Computed values

Calculations on a (010)-oriented C3Si2Ti surface (Imm2) (t_film = 9.6 Å) with HSE03 yield an E_vac − E_VBM of 5.9 eV. Calculations on the neutral S vacancy (site 4 of 5) in Cd8S5Te3 (Cm) (32-atom supercell) with Hartree-Fock yield a computed largest gap near EF of 6.344 eV and a computed ε(lowest unoccupied) − ε(highest occupied) of 6.344 eV. Calculations on SrLaVO4 (strontium lanthanum vanadium oxide) (Cmcm) with HSEsol yield a largest single-site spin moment (m_max) of 1.558 Bohr magnetons. Calculations on a (100) slab of La3IrPt intermetallic (C2/m) (t_film = 14.2 Å) with optB88-vdW yield an average DOS within approximately ±0.2 eV of the Fermi level of 0.728 states/eV per atom. With r2SCAN, we obtain for substitutional Zr on the Ti site in Mg2TiIr5B2 (magnesium titanium iridium boride) (P4/mbm) (1 of 4 replaced) a substitution energy of 0.9 eV. With optB88-vdW, we obtain for a (001) slab of CaPdCd intermetallic (Pnma) (t_film = 8.4 Å) (remark: doubtful) an average DOS within approximately ±0.2 eV of the Fermi level of 0.546 states/eV per atom. With LDA, we obtain for rock-salt BaO (Fm-3m) a longitudinal sound speed in the polycrystalline material of 4.686 km s⁻¹, a speed of sound (shear waves, polycrystal) of 2.502 km s⁻¹ and an elastic-constant Debye temperature TD of 306.0 K. As measured, BaO (Fm-3m) has a longitudinal speed of sound of 4.528 km/s (rock salt, 296 K, adiabatic, Hill average of single-crystal constants, ultrasonic pulse), a transverse speed of sound of 2.473 km/s (rock salt, 280 K, adiabatic, Hill average of single-crystal constants, ultrasonic pulse) and a Debye temperature of 297 K (rock salt, 296 K, from elastic constants, Hill average of single-crystal constants). With PBEsol, we obtain for a (110) slab of Hf2FeIn intermetallic (P4/mmm) (t_film = 8.6 Å) a work function of 4.3 eV. With PET-OMat-S (machine-learned potential), we obtain for ZrFeNi4 intermetallic (F-43m) a formation enthalpy of -0.3 eV per atom. Calculations on a neutral Zn vacancy in HgZn2SeTe2 (I-4m2) (30-atom cell) with PBEsol yield a mean outward displacement of first-shell atoms from the defect site of -0.165 Å and a largest host-atom relaxation distance of 0.335 Å. Calculations on the (100) surface of Na2TlPO4 (I-42m) (5.6 Å film) with PBEsol yield an E_surf of 0.4 J/m^2. With HISS+SOC, we obtain for the (100) surface of Zn2NBr (Pna21) (12.4 Å film) a computed lowest direct bandgap of 3.394 eV. As measured, bulk Zn2NBr (Pna21) has a band gap of 3.28 eV.